Simulation summary

Task: estimate the GGA-PBEsol result for In3GaN2As2 [P-4m2, tetragonal].
Answer: unit-cell parameter a 3.805 Å and lattice parameter c 21.96 Å

Q: What does GGA-PBEsol give for the (100) face of Sc2InN3 [C2/m, monoclinic] (film thickness 13.6 Å)?
A: The IP is 4.13 eV.

Task: estimate the HSE06@PBE result for In2GaAl3N6 [Cm, monoclinic].
Answer: theoretical widest gap in the density of states around E_F 2.773 eV and theoretical electronic gap between occupied and empty levels 2.773 eV

Task: estimate the GGA-PBE result for aluminum incorporated on the germanium sublattice in MnNiGe [P6_3/mmc, hexagonal] (with 16.7% aluminum and -2% equibiaxial strain parallel to (0001) in the ordered crystal's frame).
Answer: unit-cell parameter a 4.003 Å, lattice parameter c 5.298 Å, mean distance between the dopant and its 3 nearest neighbours 2.322 Å and relative change in volume per atom -0.391 %

Q: What does r²SCAN give for the (11-20) surface of In2GaAsSb2 [P3m1] (6.6 Å film)?
A: The surface energy per unit area is 0.51 J m-2.

Q: What does DFT-LDA give for SnGe3Si2N8 [Pm]?
A: The theoretical widest gap in the density of states around E_F is 2.196 eV and the theoretical electronic gap between occupied and empty levels is 2.196 eV.

Q: What does AM05 give for the (001) face of B27 titanium monosilicide (film thickness 7.5 Å)?
A: The WF is 3.76 eV.

Q: What does GGA-PBE give for the (001) face of nickel monoaluminide (NiAl) [Pmmn, orthorhombic] (film thickness 20.4 Å)?
A: The WF is 3.85 eV.
In the lab, NiAl (CsCl structure (B2), Pm-3m) shows a work function of 4.81 eV ((110) face, photoemission low-energy cutoff).

Q: What does MACE-MPA-0 (machine-learned potential) give for AuAl [Pnma]?
A: The mean atomic volume is 17.5 Å3/atom.

Q: What does DFT-LDA give for a neutral Cr interstitial in monoclinic Cr5Te8 [C2/m] (26-atom cell)?
A: The DOS within ~0.4 eV of E_F is 0.488 states/eV per atom, the near-E_F spin polarization is 39.71 %, the cell spin magnetic moment is 33.32 μ_B and the largest single-site spin moment (m_max) is 3.036 μ_B.

Q: What does r²SCAN give for the neutral lithium vacancy in chalcopyrite lithium indium ditelluride (32-atom supercell, referenced to the pure elements)?
A: The energy of formation is 2.97 eV.

Task: estimate the GGA-PBE result for a (001) film of MnP (about 9 Å thick, with Sb for the outermost P).
Answer: net magnetization 1.06 μB/atom

Q: What does r²SCAN give for Ru2IrNiSi8 [P2/m, monoclinic]?
A: The DOS within ~0.4 eV of E_F is 0.393 states/eV per atom.

Q: What does revPBE give for the (100) surface of IrCoNiSi6 [I4mm] (5.8 Å film)?
A: The WF is 4.64 eV.

Task: estimate the GGA-PBE result for tungsten incorporated on the scandium sublattice in cubic scandium(III) nitride (sublattice concentration 1/16).
Answer: DOS within ~0.4 eV of E_F 0.172 states/eV per atom

Task: estimate the WC result for the (100) face of barium dihydride (BaH2) [Pnma, orthorhombic] (film thickness 9.9 Å) (remark: doubtful: it includes the strain energy of another functional's geometry).
Answer: surface energy per unit area 0.42 J m-2

Q: What does optB88-vdW give for TaTi2Ge2Si4 [P2]?
A: The DOS within ~0.4 eV of E_F is 0.349 states/eV per atom and the energy of mixing ΔE_mix (reference states: Ta3Ge2Si4 and Ti3Ge2Si4, both in space group C222) is -19.91 meV per atom.

Q: What does GGA-PBEsol give for a neutral As-on-In antisite in zinc-blende InAs [F-43m] (32-atom cell, In-rich)?
A: The energy of formation is 2.08 eV.

Task: estimate the DFT-LDA result for cadmium incorporated on the aluminum sublattice in chalcopyrite copper aluminium ditelluride (sublattice concentration 1/8) (remark: doubtful: it includes the strain energy of another functional's geometry).
Answer: energy of substitution 0.69 eV

Task: estimate the GGA-PBEsol result for the (110) surface of NbC [F-43m] (10.2 Å film).
Answer: average nearest-neighbor distance ⟨d_NN⟩ 2.037 Å, slab thickness between the outermost nuclei 8.532 Å and shortest nearest-neighbor distance 2.005 Å

Task: estimate the LAK result for the (010) face of iridium sesquiselenide (Ir2Se3) [Pbcn, orthorhombic] (film thickness 9.5 Å) (remark: doubtful: it includes the strain energy of another functional's geometry).
Answer: surface energy per unit area 0.97 J m-2

Task: estimate the HSE06@PBE result for stishovite (silicon(IV) oxide) [P4_2/mnm, tetragonal].
Answer: theoretical widest gap in the density of states around E_F 7.522 eV and theoretical electronic gap between occupied and empty levels 7.522 eV
Measurements on SiO2 (P42/mnm) find an optical gap of 8.75 eV (single crystal, 290 K, optical absorption threshold).

Task: estimate the GGA-PBEsol result for the neutral tungsten vacancy in NbWMo [P3m1, trigonal] (27-atom supercell, referenced to the pure elements).
Answer: energy of formation 4.18 eV

Task: estimate the PET-OMat-S (machine-learned potential) result for B2AsSb [P-4m2].
Answer: mean atomic volume 16.2 Å3/atom